tetragonal copper nitroprusside (FeCuC5N6O), -2.4% biaxial strain in the (001) plane by WC → largest spin moment on one atom 0.621 μB
rhombohedral BiFeO3 (space group #161), +2% biaxial strain in the (10-10) plane, other dimensions held by AM05 → largest spin moment on one atom 3.678 μB [lab value: unstrained BiFeO3 (rhombohedrally distorted perovskite, R3c): ordered moment = 4.11 μB (single crystal, for Fe)]
NiCr2SnO6 (space group #146) by TASK → largest spin moment on one atom 3.108 μB
CdMnS2 (space group #25) by PBE0 (remark: not the ground state) → largest spin moment on one atom 4.535 μB
NiFBr (space group P21/m) by DFT-HSE06 → largest spin moment on one atom 1.708 μB
MnO2 (space group #58), at 4.5 GPa by DFT (LDA) → largest spin moment on one atom 2.811 μB [lab value: MnO2 (rutile, P42/mnm) at ambient pressure: ordered moment = 2.34 μB (for Mn, neutron scattering)]
V2HfWS8 (space group Pmm2), on the lattice of V2TiWS8 by HISS → largest spin moment on one atom 1.224 μB
PbVO2H (space group #123), on the lattice of BaVO2H by DFT-HSE06 → largest spin moment on one atom 1.595 μB
thortveitite-type Co2As2O7, at 5 GPa by optB88-vdW+U → largest spin moment on one atom 2.747 μB
Co2CrS4 (space group #111) by DFT-HSE06 (remark: doubtful) → largest spin moment on one atom 2.280 μB
Cd3HgMn2Te6 (space group #156), on the lattice of Cd3HgZn2Te6 by r2SCAN+rVV10 → largest spin moment on one atom 4.538 μB
Ni4SnSiO8 (space group #216), at 8 GPa by DFT-PBEsol → largest spin moment on one atom 1.551 μB
CrSbF6 (space group #148) by DD-r2SCANH → largest spin moment on one atom 2.617 μB
Sr2CrNbO6 (space group #12), at 6 GPa by DFT-PBEsol (remark: not the ground state) → largest spin moment on one atom 2.304 μB
FeTiF6 (space group #2), on the lattice of MnTiF6 by DFT-HSE06 → largest spin moment on one atom 3.618 μB
Cs2SrMnI6 (space group #225) by r2SCAN+rVV10 → largest spin moment on one atom 4.617 μB
Cu2NiSiS3Te (space group Cm) by DFT-HSE06 → largest spin moment on one atom 1.527 μB
FeVF6 (space group #225), on the lattice of FeNbF6 by DFT-PBEsol → largest spin moment on one atom 3.797 μB
EuMnSbF (space group Pmmn), at 4.5 GPa by DFT-r2SCAN → largest spin moment on one atom 6.758 μB
rhombohedral LaFeO3 (space group #167), -2.4% biaxial strain in the (0001) plane by DFT-HSE06 → largest spin moment on one atom 4.169 μB [lab value: unstrained LaFeO3 (orthorhombic perovskite, Pnma): ordered moment = 4.6 μB (for Fe)]
BaMnWO6 (space group #149), -1% uniaxial strain along [11-20] by LAK → largest spin moment on one atom 2.882 μB
CaReF6 (space group #148), -1% biaxial strain in the (11-20) plane by DFT (LDA) → largest spin moment on one atom 2.438 μB
GdScO2 (space group #166), on the lattice of LuScO2 by DFT-PBEsol → largest spin moment on one atom 6.740 μB
WVO4 (space group #44) by DFT-HSE06 → largest spin moment on one atom 2.157 μB
Mg2Sc2MoWO8 (space group #12) by DFT-HSE06 (remark: not the ground state; doubtful: a reported test of magnetic order or of stability may not show what is said of it) → largest spin moment on one atom 1.719 μB
PrHI2 (space group P63/mmc) by rVV10+SOC → largest spin moment on one atom 1.914 μB, largest orbital moment on one atom, in size 0.859 μB
Sr2MnSeO6 (space group #87), on the lattice of Sr2MnTeO6 by DFT-r2SCAN → largest spin moment on one atom 2.887 μB
SrCu3O4 (space group #65) by LDA+U (remark: doubtful) → largest spin moment on one atom 0.612 μB
CdHgVO4 (space group #8) by DFT-r2SCAN → largest spin moment on one atom 0.804 μB
Ni2SiO4 (space group #227), +1.6% biaxial strain in the (110) plane by DFT-r2SCAN → largest spin moment on one atom 1.686 μB, energy relative to the unstrained cell 5.692 meV/atom, mean in-plane stress, positive in tension 6.046 GPa [lab value: unstrained Ni2SiO4 (Pnma): ordered moment = 2.03 μB (for Ni, 2 K, neutron powder diffraction)]
NaCuAsO4 (space group #82) by PBEsol+SOC → largest spin moment on one atom 0.606 μB, largest orbital moment on one atom, in size 0.128 μB
VMoSe3Te (space group #156) by revTPSS → largest spin moment on one atom 0.938 μB